{"compound": "BePb4S5", "space_group": "Immm", "method": "DFT-r2SCAN", "calculated density [g/cm^3]": 6.932, "avg. NN distance r_NN [Å]": 2.697, "unit-cell edge length a [Å]": 3.849, "length of lattice vector b [Å]": 5.882, "unit-cell edge length c [Å]": 21.12, "mean bond length between the Be site and its 6 nearest neighbours [Å]": 2.616}
{"compound": "Na2MgHgF6", "space_group": "R3", "system": "-1% [1-100] uniaxial strain", "method": "DFT-PBEsol", "elastic strain energy [meV atom⁻¹]": 0.237, "axial stress under uniaxial loading (tensile positive) [GPa]": -0.562}
{"compound": "TaVSi2P2", "space_group": "P4mm", "method": "PET-OMat-S (machine-learned potential)", "bulk elastic modulus [GPa]": 171}
{"compound": "YAgAu2", "space_group": "I4/mmm", "method": "MACE-MPA-0 (machine-learned potential)", "average volume per atom [Å3/atom]": 21}
{"compound": "ZrIrSi", "space_group": "Pnma", "method": "DFT-r2SCAN", "remark": "without LO-TO splitting", "maximum zone-center phonon frequency (no LO-TO splitting) [cm⁻¹]": 398}
{"compound": "Sc2HfAlC", "space_group": "P4/mmm", "method": "rev-vdW-DF2", "near-Fermi-level density of states (DOS, window half-width ≈ 0.2 eV) [states/eV per atom]": 0.393}
{"compound": "MoGeO2", "space_group": "R-3m", "system": "-3% uniaxial strain along [11-20], other dimensions held", "method": "DFT (LDA)", "average Fermi velocity [10⁵ m/s]": 6.328}
{"compound": "W2CuCS2", "space_group": "P3m1", "method": "DFT-r2SCAN", "ρ_0λ along c [10⁻¹⁶ Ω m²]": 39.10}
{"compound": "β-AgMgSb", "method": "MS-B86bl", "computed E_gap [eV]": 0.0, "measured": "AgMgSb (I-4c2): band gap = 0.16 eV (estimate from experiment)"}
{"compound": "Mg4InGaAs2N8", "space_group": "Pm", "system": "on the lattice of Mg4InGaSb2N8", "method": "DFT-PBEsol", "remark": "without LO-TO splitting", "maximum zone-center phonon frequency (no LO-TO splitting) [cm⁻¹]": 700}
{"compound": "β-cristobalite SiO2", "space_group": "I-42d", "system": "under biaxial strain of +4.5% in the (110) plane, other dimensions fixed", "method": "evGW@r2SCAN", "computed minimum direct energy gap [eV]": 9.666, "measured": "unstrained SiO2 (P42/mnm): optical gap = 8.75 eV (single crystal, 290 K, optical absorption threshold)"}
{"compound": "Lu2Hf2O7", "space_group": "C2/m", "system": "on the lattice of La2Hf2O7", "method": "DFT-PBEsol", "remark": "without LO-TO splitting", "maximum zone-center phonon frequency (no LO-TO splitting) [cm⁻¹]": 731}
{"compound": "Ni3MgC", "space_group": "Pm-3m", "method": "DFT-PBEsol", "average volume per atom [Å3/atom]": 11}
{"compound": "CaMg3Bi2N6", "space_group": "P1", "method": "DFT-r2SCAN", "average volume per atom [Å3/atom]": 15}
{"compound": "Cs2RbMg3H9", "space_group": "R-3m", "system": "-3% [11-20] uniaxial strain", "method": "SG4", "average volume per atom [Å3/atom]": 15}
{"compound": "Sr2Ag2SeTeF2", "space_group": "P4mm", "method": "DFT-PBEsol", "remark": "doubtful", "mean high-frequency relative permittivity": 6.296, "isotropically averaged refractive index n(λ → ∞)": 2.509}
{"compound": "Lu3ScTe3O4", "space_group": "Amm2", "method": "DFT-PBEsol", "average volume per atom [Å3/atom]": 18}
{"compound": "BeZn3Se4", "space_group": "Pm", "system": "+1.6% biaxial strain in the (010) plane", "method": "DFT-r2SCAN", "remark": "without LO-TO splitting", "maximum zone-center phonon frequency (no LO-TO splitting) [cm⁻¹]": 450}
{"compound": "ordered GaP0.6Sb0.4", "space_group": "R3m", "method": "DFT-HSE06", "computed E_gap [eV]": 0.4}
{"compound": "KTaP2", "space_group": "I-42d", "method": "WC", "E_form [eV per atom]": -0.3}
{"compound": "NaCa2CsCl6", "space_group": "R3", "method": "SCAN", "remark": "doubtful", "hole effective mass (harmonic mean over directions) [m0]": 2.472}
{"compound": "MgNiP", "space_group": "I4/mmm", "method": "DFT-r2SCAN", "E_form [eV per atom]": -0.6}
{"compound": "SrMg2P2O8", "space_group": "P-3", "method": "optB88-vdW", "average volume per atom [Å3/atom]": 14}
{"compound": "Ga2Al4P3As3", "space_group": "P3m1", "method": "r2SCANh", "computed minimum direct energy gap [eV]": 2.332}
{"compound": "ScMn2Si2", "space_group": "I4/mmm", "method": "DFT (LDA)", "net magnetization [μB/atom]": 0.6}
{"compound": "Ni5AuAg2", "space_group": "Fmm2", "method": "AM05", "near-Fermi-level density of states (DOS, window half-width ≈ 0.4 eV) [states/eV per atom]": 1.544, "spin polarization near E_F [%]": -45.42, "highest spin moment of any atom [Bohr magnetons]": 0.432}
{"compound": "Zr2SnS2Se4", "space_group": "P3m1", "system": "-1.2% uniaxial strain along [11-20]", "method": "HSE06+D3(BJ)", "computed minimum direct energy gap [eV]": 1.516, "elastic strain energy [meV atom⁻¹]": 1.349, "axial stress under uniaxial loading (tensile positive) [GPa]": -1.536}
{"compound": "Al2B2SbAs3", "space_group": "Cm", "method": "MACE-MPA-0 (machine-learned potential)", "Θ_D (elastic) [K]": 331.5}
{"compound": "CuInSb", "space_group": "Fmmm", "method": "DFT-r2SCAN", "minimum optical phonon frequency ω_min at the Γ point (imaginary modes negative) [cm⁻¹]": 45.22}
{"compound": "In4N3As", "space_group": "P3m1", "method": "DFT-PBEsol", "average volume per atom [Å3/atom]": 18}
{"compound": "LiBaSrCuO4", "space_group": "Pmmm", "method": "DFT-PBEsol", "bulk elastic modulus [GPa]": 95}
{"compound": "ZrPtZn", "space_group": "P-62m", "system": "on the lattice of ZrPtAl", "method": "DFT-PBEsol", "avg. NN distance r_NN [Å]": 2.678, "mean bond length between the Zn site and its 4 nearest neighbours [Å]": 2.614}